DFT results

compound & symmetry & system & functional & remark & result & experiment \\
\hline
CO2 & Pbcn & -2.25% biaxial strain in the (100) plane & r²SCAN0 & - & computed band gap 9.49 eV & - \\
BeZn5S4Te2 & R3 & - & DFT (PBEsol) & - & volume 20.9 Å³/atom & - \\
CaTiIrGa & F-43m & - & RPA@r²SCAN & - & energy of formation -0.39 eV/atom & - \\
AsFI2 & Cm & - & r²SCAN+D3(BJ) & - & energy of formation -1.01 eV/atom & - \\
Cs2RhF5 & P4/mmm & - & SevenNet-0 (machine-learned potential) & - & energy of formation -2.25 eV/atom & - \\
C18H16Cl2N4Pd & P-1 & 2 GPa & rVV10 & - & computed band gap 2.31 eV & - \\
TiNb3S8 & P-3m1 & -3% biaxial strain in the (0001) plane, other dimensions held & SOGGA11 & - & density of states within about 0.4 eV of the Fermi level 0.442 states/eV per atom & - \\
Mg2MnWO6 & P21/c & - & hybrid DFT (HSE06) & - & computed band gap 1.54 eV & - \\
FeRh4CuGa2 & P4/mmm & - & DFT (r2SCAN) & - & density of states within about 0.2 eV of the Fermi level 0.416 states/eV per atom; spin polarisation near the Fermi level -24.61 %; largest spin moment on one atom 3.399 μB & - \\
Sr3Sc2O5Te & P4/mmm & - & DFT (r2SCAN) & - & bulk modulus 89 GPa & - \\
UVC2 & Pnma & - & r²SCAN+SOC & - & density of states within about 0.4 eV of the Fermi level 1.049 states/eV per atom & - \\
Mg2C3 & Pnnm & at 3 GPa & mTASK & - & median energy of the optical transitions 6.074 eV & - \\
RuBi4Br2 & I4/m & - & vdW-DF-cx & doubtful: the cell's symmetry or starting geometry may have kept it from a lower structure & computed smallest direct gap 0.588 eV & - \\
TiCoB2 & P21/c & - & DFT (PBEsol) & - & computed band gap 0.00 eV & - \\
In4SnC2Se & P-6m2 & - & optB86b-vdW & - & volume 19.3 Å³/atom & - \\
BaRhIrSn2 & I-4m2 & +2.4% biaxial strain in the (100) plane & DFT (r2SCAN) & - & computed band gap 0.00 eV & - \\
NaMnSb2 & P4/nmm & - & DFT (r2SCAN) & - & energy of formation -0.28 eV/atom & - \\
CrTi3C2N2 & P-6m2 & with the lattice vectors of CrMo3C2N2 & DFT (r2SCAN) & - & mean distance to the nearest neighbour 2.108 Å; mean distance from the Ti site to its 6 nearest neighbours 2.181 Å & - \\
X2-Y2SiO5 & C2/c & +2% (001) biaxial strain & hybrid DFT (HSE06) & - & computed smallest direct gap 6.371 eV & unstrained Y2SiO5 (C2/c): optical gap = 6.69 eV (8 K) \\
Hf2Ti2SnS10 & C2/m & +2.4% (100) biaxial strain & HSE06+D3(BJ) & - & computed band gap 1.27 eV & - \\
MnIr2Sn4 & R-3m & - & HSE12s & not the ground state; doubtful: it relaxed to a cell whose proportions differ from the given one's by over 8% & net moment 0.59 μB/atom & - \\
PdSe2 & P63/mmc & - & optB88-vdW & doubtful: it includes the strain energy of another functional's geometry & energy relative to the octahedral (1T) structure 257.6 meV/atom & - \\
ZrPtSSe3 & Pm & - & MACE-MPA-0+D3(BJ) (machine-learned potential) & - & shear modulus (Hill average) 19.92 GPa; Young's modulus (Hill average) 51.96 GPa; Poisson's ratio (Hill average) 0.304 & - \\
TaMoNiAl & F-43m & +1.5% uniaxial strain along [001] & DFT (PBEsol) & - & density of states within about 0.2 eV of the Fermi level 0.514 states/eV per atom; mean Fermi velocity 2.348 10⁵ m/s; energy relative to the unstrained cell 1.688 meV/atom; uniaxial stress, positive in tension 2.467 GPa & - \\
C10H6B2F4N4 & C2/m & 2 GPa & evGW0@r²SCAN & - & computed smallest direct gap 6.794 eV & - \\
CdCrF6 & R-3 & - & DFT-LDA & - & net moment 0.25 μB/atom & - \\
NiTe2 & R-3m & - & DFT (r2SCAN) & doubtful: it includes the strain energy of another functional's geometry & energy of formation -0.19 eV/atom & NiTe2 (P-3m1): formation enthalpy = -21 kcal/mol, or -0.304 eV/atom (298 K) \\
Ba3Mg2Cu2As4 & P-3m1 & - & HSE03 & - & onset of strong absorption (10 per μm) 1.873 eV; reflectance at 589 nm 38.49 %; refractive index at 589 nm 4.027; extinction coefficient at 589 nm 0.959; refractive index at 193 nm 1.353; extinction coefficient at 193 nm 2.171 & - \\
V3GaC & Pm-3m & - & DFT (r2SCAN) & - & volume 12.6 Å³/atom & - \\
TaCr2 & P63/mmc & - & DFT (r2SCAN) & - & volume 13.7 Å³/atom & volume = 14.11 Å³/atom (diffraction) \\
MnCo2Pt8 & C2/m & - & DFT (r2SCAN) & doubtful: it includes the strain energy of another functional's geometry & energy of formation -0.23 eV/atom & - \\
PbMgS2 & P3m1 & - & AM05 & - & mean electron mass 0.48 m_e & - \\